First-principles data

Within DFT-HSE06, tetragonal GeS2 (I-42d) (+2.4% biaxial strain parallel to (110), zero out-of-plane strain) is found to have a lowest zone-centre optic mode frequency (negative when imaginary) of 90.67 cm-1. tetragonal Mn2P (I4/mcm) was studied in PET-OMat-S (machine-learned potential), where its lowest zone-centre optic mode frequency (negative when imaginary) equals 167.3 cm-1. Within DFT-r2SCAN, tetragonal Cs2PoBrCl5 (I4mm) is found to have a lowest zone-centre optic mode frequency (negative when imaginary) of 34.42 cm-1, a mean high-frequency relative permittivity of 3.109, an orientationally averaged refractive index in the long-wavelength limit of 1.763 and a linear birefringence (e-ray index minus o-ray index) of 0.038. GeSe2 (I-42d) (-1.5% biaxial strain in the (110) plane) was studied in DFT-PBEsol, where its lowest zone-centre optic mode frequency (negative when imaginary) equals 46.37 cm-1, its mean high-frequency relative permittivity equals 8.278 and its orientationally averaged refractive index in the long-wavelength limit equals 2.877. As measured, unstrained GeSe2 (phase not stated) has a refractive index of 3.32 (at 589 nm, greatest principal value). hcp Ar was studied in PBEsol+D3(BJ), where its lowest zone-centre optic mode frequency (negative when imaginary) equals 30.53 cm-1. Within DFT-r2SCAN, hexagonal Ti4ZnInP2 (P-6m2) is found to have a lowest zone-centre optic mode frequency (negative when imaginary) of 74.74 cm-1. Within rigid-ion Morse (force field), orthorhombic SnGe2O6 (Ima2) (cell parameters taken from SnSi2O6) is found to have a lowest zone-centre optic mode frequency (negative when imaginary) of -84.57 cm-1. rhombohedral Sr3VPO8 (R3m) (10 GPa) was studied in PET-OMAD-S (machine-learned potential), where its lowest zone-centre optic mode frequency (negative when imaginary) equals 48.27 cm-1. tetragonal In2SnPb (I-4m2) was studied in DFT-HSE06, where its lowest zone-centre optic mode frequency (negative when imaginary) equals 58.93 cm-1. Within DFT-r2SCAN, zircon-type YVO4 (+0.5% strain applied along the [001] axis) is found to have a lowest zone-centre optic mode frequency (negative when imaginary) of 94.04 cm-1, an average κL at 300 K of 8.575 W/(m K), a κL (⊥ c, 300 K) of 7.543 W/(m K), a c-axis lattice thermal conductivity at 300 K of 10.64 W/(m K) and a direction-averaged lattice contribution to the thermal conductivity at 300 K with every element isotopically pure of 8.585 W/(m K). Measurements on YVO4 (I41/amd) find a thermal conductivity of 7 W/(m K) (single crystal, along a, undoped, approximate literature average). Measurements on unstrained YVO4 (I41/amd) find a thermal conductivity of 8.9 W/(m K) (in the basal plane, 295 K, quasi-one-dimensional flash method) and a thermal conductivity of 12.1 W/(m K) (along c, 295 K, quasi-one-dimensional flash method). monoclinic Tl3SbS3 (Cm) was studied in DFT-r2SCAN, where its lowest zone-centre optic mode frequency (negative when imaginary) equals -32.11 cm-1. Within DFT-r2SCAN, hexagonal AuIn (P63/mmc) is found to have a lowest zone-centre optic mode frequency (negative when imaginary) of 55.36 cm-1.